Hf5Pd3 in No. 123
functional: r2SCAN
cell volume per atom: 19.1 Å3/atom

La4O4Pb3Sn in No. 107
functional: TM
cell volume per atom: 23.5 Å3/atom

Al2S2Se in No. 12
functional: r²SCAN+D3(BJ)
cell volume per atom: 21.1 Å3/atom

CdHg4STe4 in Imm2
functional: r2SCAN
cell volume per atom: 33.3 Å3/atom

HgO2Sr in No. 166
functional: SevenNet-l3i5 (machine-learned potential)
cell volume per atom: 21.1 Å3/atom
measured: HgO2Sr (P3221): volume = 20.14 Å³/atom (diffraction)

ordered Mg0.5Cd0.5Se in No. 8
functional: HSE06
cell volume per atom: 27.6 Å3/atom

Ag2Al in No. 189
functional: r2SCAN
cell volume per atom: 16.4 Å3/atom

Co2NiY3 in No. 123
functional: r²SCAN+rVV10
cell volume per atom: 19.1 Å3/atom

ZrO2 (zirconium oxide) in No. 60
functional: rigid-ion Morse (force field)
cell volume per atom: 12.6 Å3/atom
measured: ZrO2 (P21/c): volume = 11.74 Å³/atom (diffraction)

Cs2AgCuBrCl5 in Fmm2
functional: PBEsol
cell volume per atom: 26.9 Å3/atom

Pt2CuAl in P4/mmm
functional: r2SCAN
cell volume per atom: 13.8 Å3/atom

HfZr3O8 in I-42m
functional: HSE06
cell volume per atom: 11.1 Å3/atom

Ca3N3W in No. 176
functional: PET-MAD-S 1.6 (machine-learned potential)
cell volume per atom: 17.2 Å3/atom

Cu3IrNbRu3 in No. 156
functional: r2SCAN
cell volume per atom: 13.6 Å3/atom

Sc6SiSe5 in C2/m
functional: r²SCAN+D3(BJ)-ATM
cell volume per atom: 20.2 Å3/atom

Mg2Se4TeZn3 in No. 160
functional: SOGGA
cell volume per atom: 24.8 Å3/atom

NbRu5Ta2Ti2 in No. 123
functional: MACE-MPA-0 (machine-learned potential)
cell volume per atom: 15.5 Å3/atom

Fe2Ni7 in No. 162
functional: r2SCAN
cell volume per atom: 10.8 Å3/atom

BiLaTe in No. 62
functional: r2SCAN
cell volume per atom: 33.3 Å3/atom

InN6Sc2Y3 in No. 12
functional: r2SCAN
cell volume per atom: 13.3 Å3/atom

CaCl2-type platinic oxide
functional: PBEsol
cell volume per atom: 10.6 Å3/atom

Al2SiS in I-42d
functional: HSE06
cell volume per atom: 21.6 Å3/atom

VZn3Ga3 in R-3m
functional: r²SCAN+SOC
cell volume per atom: 15.5 Å3/atom

V4Cr3 in Cm
functional: r2SCAN
cell volume per atom: 12.3 Å3/atom

Cl2Rb in No. 139
functional: r2SCAN
cell volume per atom: 35.3 Å3/atom

LaZn2GeN in Cmcm
functional: PET-OMAD-S (machine-learned potential)
cell volume per atom: 16.5 Å3/atom

CsGaHg2Se4 in No. 23
functional: HSE06
cell volume per atom: 34.2 Å3/atom

Al5CuY3 in No. 189
functional: PBEsol
cell volume per atom: 19.8 Å3/atom

FeTaTi2 in No. 40
functional: r²SCAN+rVV10
cell volume per atom: 15.1 Å3/atom

SSe7Sn3Ta in No. 6
functional: rVV10
cell volume per atom: 26.4 Å3/atom

Al2GaN3 in No. 119
functional: PBEsol
cell volume per atom: 10.8 Å3/atom

Al3CuRu in No. 107
functional: PBEsol
cell volume per atom: 13.5 Å3/atom